{"compound": "Na4Mn3Sb2O10", "space_group": "P-1", "method": "r2SCAN+U, with HSE06's ε∞", "total (electronic + ionic) dielectric constant": 19.4}
{"compound": "Tb3In5S12", "space_group": "P21/m", "method": "HSE06", "total (electronic + ionic) dielectric constant": 19.2}
{"compound": "Ag2MgSiTe4", "space_group": "I-42m", "method": "r2SCANh", "total (electronic + ionic) dielectric constant": 9.2}
{"compound": "SrZn2O3", "space_group": "Immm", "method": "r2SCAN", "total (electronic + ionic) dielectric constant": 21.4}
{"compound": "double perovskite LiLa2SbO6", "method": "HSE06", "total (electronic + ionic) dielectric constant": 21.4}
{"compound": "CuZn3InS5", "space_group": "C2221", "method": "r2SCANh", "total (electronic + ionic) dielectric constant": 8.8}
{"compound": "Pb3Tb14Se24", "space_group": "C2", "method": "r2SCAN+rVV10", "total (electronic + ionic) dielectric constant": 29.5}
{"compound": "Mg2Si", "space_group": "Fm-3m", "method": "r2SCANh", "total (electronic + ionic) dielectric constant": 19.0, "experiment": "static permittivity 20 (300 K, quoted from Madelung's handbook)"}
{"compound": "In2AlP3", "space_group": "I-4m2", "method": "r2SCANh", "total (electronic + ionic) dielectric constant": 10.9}
{"compound": "CrO(PO4)", "space_group": "P4/n", "method": "r2SCAN+rVV10, with HSE06's ε∞", "total (electronic + ionic) dielectric constant": 7.9}
{"compound": "Al17O21N3", "space_group": "P1", "method": "r2SCANh", "total (electronic + ionic) dielectric constant": 9.0}
{"compound": "Ca2SiSe4", "space_group": "Pnma", "method": "HSE06", "total (electronic + ionic) dielectric constant": 8.1}
{"compound": "MgBe2Te3", "space_group": "Cc", "method": "r2SCANh", "total (electronic + ionic) dielectric constant": 8.1}
{"compound": "brannerite-type zinc metavanadate", "method": "r2SCAN+U", "total (electronic + ionic) dielectric constant": 19.6, "experiment": "static permittivity 14.6 (polycrystal, microwave dielectric measurement)"}
{"compound": "Ca2DyTaO6", "space_group": "P21/c", "method": "r2SCANh", "total (electronic + ionic) dielectric constant": 31.8, "experiment": "Ca(Dy0.5Ta0.5)O3 (alloy, perovskite, P21/c): static permittivity 30 (ceramic, microwave frequency)"}
{"compound": "Y3GaO6", "space_group": "Cmc21", "method": "PBE0", "total (electronic + ionic) dielectric constant": 13.4}